First-principles data

We ran DFT-PBEsol on orthorhombic La$_2$SnS$_5$ (No. 55) and found that its bulk modulus B$_0$ is 82 GPa. When tetragonal YPd$_5$Sn (No. 123) is calculated with r2SCAN+rVV10, the bulk modulus B$_0$ is 142 GPa. We ran r2SCAN+rVV10 on tetragonal HfRh$_4$In$_3$ (No. 139) and found that its bulk modulus B$_0$ is 186 GPa. When tetragonal Zr$_3$Zn$_5$ (No. 123) is calculated with r2SCAN+rVV10, the bulk modulus B$_0$ is 107 GPa. We ran r2SCAN+rVV10 on orthorhombic Rb$_3$InSb$_2$ (No. 72) and found that its bulk modulus B$_0$ is 14 GPa. We ran DFT-r2SCAN on Th3P4-type La$_3$Te$_4$ and found that its bulk modulus B$_0$ is 54 GPa. When La3Te4 (I-43d) is measured, the bulk modulus is 50 GPa (experimental value quoted in Table 1). We ran DFT-r2SCAN on tetragonal La$_4$Pb$_2$C (No. 139) and found that its bulk modulus B$_0$ is 54 GPa. We ran DFT-r2SCAN on CdTi3N2 (P63/mmc) and found that its bulk modulus B$_0$ is 166 GPa. We ran DFT-r2SCAN on rhombohedral CsBiTe$_2$ (No. 166) and found that its bulk modulus B$_0$ is 27 GPa. When triclinic Rb$_{24}$Pb$_7$AsF$_{48}$ (No. 1) is calculated with DFT-r2SCAN, the bulk modulus B$_0$ is 25 GPa. We ran DFT-PBEsol on orthorhombic BiSc$_3$Te$_2$ (No. 71) and found that its bulk modulus B$_0$ is 68 GPa. When tetragonal Ag$_3$BiTe$_4$ (No. 121) is calculated with r2SCAN+rVV10, the bulk modulus B$_0$ is 45 GPa. We ran DFT-r2SCAN on GdC2 (I4/mmm) and found that its bulk modulus B$_0$ is 113 GPa. We ran DFT-r2SCAN on rhombohedral AlGePo (No. 166) and found that its bulk modulus B$_0$ is 23 GPa. We ran DFT-r2SCAN on cubic LiPd$_6$Ge (No. 225) and found that its bulk modulus B$_0$ is 158 GPa. We ran DFT-r2SCAN on Ti4MoC5 (P63/mmc) and found that its bulk modulus B$_0$ is 284 GPa. We ran r2SCAN+U on monoclinic VP$_2$O$_7$ (No. 4) and found that its bulk modulus B$_0$ is 71 GPa. We ran r2SCAN+U on monoclinic CaV$_3$O$_5$ (No. 11) and found that its bulk modulus B$_0$ is 173 GPa. When monoclinic CaHf$_{15}$Ge$_{16}$ (No. 8) is calculated with DFT-r2SCAN, the bulk modulus B$_0$ is 129 GPa. We ran r2SCAN+U on Mn2Sn3O8 (P63mc) and found that its bulk modulus B$_0$ is 129 GPa. When CaNiTeO6 (P312) is calculated with r2SCAN+U, the bulk modulus B$_0$ is 119 GPa. We ran DFT-r2SCAN on B2 ZrZn and found that its bulk modulus B$_0$ is 115 GPa. We ran r2SCAN+rVV10 on triclinic CuP$_{10}$ (No. 2) and found that its bulk modulus B$_0$ is 29 GPa. When monoclinic Li$_4$Cu$_3$Ni$_3$Te$_2$O$_{16}$ (No. 5) is calculated with DFT-r2SCAN, the bulk modulus B$_0$ is 121 GPa. We ran DFT-r2SCAN on monoclinic ordered Sr$_{0.25}$Ca$_{0.75}$TiO$_3$ (No. 6) and found that its bulk modulus B$_0$ is 161 GPa. We ran r2SCAN+rVV10 on tetragonal Nb$_5$Sb$_4$ (No. 87) and found that its bulk modulus B$_0$ is 106 GPa. We ran DFT-r2SCAN on Pt7Sn8TcS8 (P1) and found that its bulk modulus B$_0$ is 119 GPa. When tetragonal Pr$_2$BeSb$_4$ (No. 115) is calculated with DFT-r2SCAN, the bulk modulus B$_0$ is 66 GPa. When triclinic Sr$_{16}$MoSi$_7$O$_{32}$ (No. 1) is calculated with DFT-PBEsol, the bulk modulus B$_0$ is 85 GPa. When rhombohedral Ba$_6$SrZr(BO$_3$)$_6$ (No. 148) is calculated with r2SCAN+rVV10, the bulk modulus B$_0$ is 76 GPa. We ran r2SCAN+rVV10 on CaBiO3 (R3) and found that its bulk modulus B$_0$ is 108 GPa. We ran DFT-r2SCAN on Ca3Ir (Pnma) and found that its bulk modulus B$_0$ is 37 GPa.